DFT results

Crystal	Space group	System	Theory	Remark	Result	lab value
Sr₃Sc₄O₉	R3	-	EV93	-	calculated maximum gap around the Fermi energy 4.113 eV; calculated energy of the lowest unoccupied state relative to the highest occupied state 4.113 eV	-
B1 lead monosulfide	-	substitutional Se on the S site, 3.7% Se	HSE06	-	calculated maximum gap around the Fermi energy 0.857 eV; calculated energy of the lowest unoccupied state relative to the highest occupied state 0.857 eV	undoped PbS (Fm-3m): band gap 0.4 eV (298 K)
Cs₆Na₃Ir₃O₂Cl₁₆	P1̄	far pair	HSE06	-	calculated maximum gap around the Fermi energy 2.141 eV; calculated energy of the lowest unoccupied state relative to the highest occupied state 2.141 eV; net μ_spin per cell 2 μ_B; largest single-site spin moment (m_max) 0.545 μ_B; defect pairing energy (negative when pairing is favourable) -0.050 eV	-
Mg₂CdZnO₄	P4/mmm	-	PBEsol+D3(BJ)	-	calculated maximum gap around the Fermi energy 0.527 eV; calculated energy of the lowest unoccupied state relative to the highest occupied state 0.527 eV	-
MgHg₃Zn₂S₆	Cm	substitutional Al on the Zn site (site 1 of 2), 1 in 6	HSE06	-	calculated maximum gap around the Fermi energy 1.616 eV; calculated energy of the lowest unoccupied state relative to the highest occupied state 0.000 eV	-
zinc tin trioxide	Pnc2	neutral O vacancy defect (site 4 of 4), 40-atom cell	GW (G0W0 from PBEsol)	-	calculated maximum gap around the Fermi energy 2.249 eV; calculated energy of the lowest unoccupied state relative to the highest occupied state 2.249 eV	undoped ZnSnO3 (R-3): optical gap 3.7 eV (at an unstated temperature, by optical absorption)
Zn2PN3	Cmc21	Ni substituting for P, 25% Ni	DD-PBE0	-	calculated maximum gap around the Fermi energy 2.035 eV; calculated energy of the lowest unoccupied state relative to the highest occupied state 1.141 eV; net μ_spin per cell 1 μ_B; largest single-site spin moment (m_max) 0.727 μ_B	Zn2PN3 (Cmc21): optical gap 3.7 eV (at an unstated temperature, by diffuse reflectance spectroscopy, on a powder)
Mg₃Zn₄O₇	C2	-	PBEsol+U	-	calculated maximum gap around the Fermi energy 2.334 eV; calculated energy of the lowest unoccupied state relative to the highest occupied state 2.334 eV	-
Ga₄TeS₃	P3m1	-	r2SCAN+D4	-	calculated maximum gap around the Fermi energy 0.591 eV; calculated energy of the lowest unoccupied state relative to the highest occupied state 0.591 eV	-
Sr₄GeTeI₂	P2/m	-	HSE06	-	calculated maximum gap around the Fermi energy 0.667 eV; calculated energy of the lowest unoccupied state relative to the highest occupied state 0.667 eV	-
Li₂CaBr₄	C2/m	-	LDA	-	calculated maximum gap around the Fermi energy 4.563 eV; calculated energy of the lowest unoccupied state relative to the highest occupied state 4.563 eV	-
KMoPO₅Cl	P4/nmm	substitutional Se on the P site, 1 in 4	HISS	doubtful	calculated maximum gap around the Fermi energy 3.503 eV	-
Cd₂Hg₂SSe₃	Pm	neutral Se vacancy defect (site 3 of 3), 32-atom cell	r2SCAN0	-	calculated maximum gap around the Fermi energy 1.960 eV; calculated energy of the lowest unoccupied state relative to the highest occupied state 1.960 eV	-
MgCd₆Te₇	R3m	substitutional vanadium on the Cd site (site 1 of 6), 1 in 18	HSE06	-	calculated maximum gap around the Fermi energy 1.313 eV; calculated energy of the lowest unoccupied state relative to the highest occupied state 1.313 eV; net μ_spin per cell 3 μ_B; largest single-site spin moment (m_max) 2.732 μ_B	-
In₃Al₄P₂As₅	P1	substitutional Se on the P site (site 2 of 2), 1 in 4	rev-vdW-DF2	-	calculated maximum gap around the Fermi energy 0.920 eV; calculated energy of the lowest unoccupied state relative to the highest occupied state 0.000 eV	-
MgO2	Pa-3	In substituting for Mg, 25% In	HSE06	-	calculated maximum gap around the Fermi energy 3.544 eV; calculated energy of the lowest unoccupied state relative to the highest occupied state 3.544 eV; net μ_spin per cell 1 μ_B; largest single-site spin moment (m_max) 0.442 μ_B	MgO2 (Pa-3): optical gap 4.41 eV (nanostructure, UV-Vis absorption)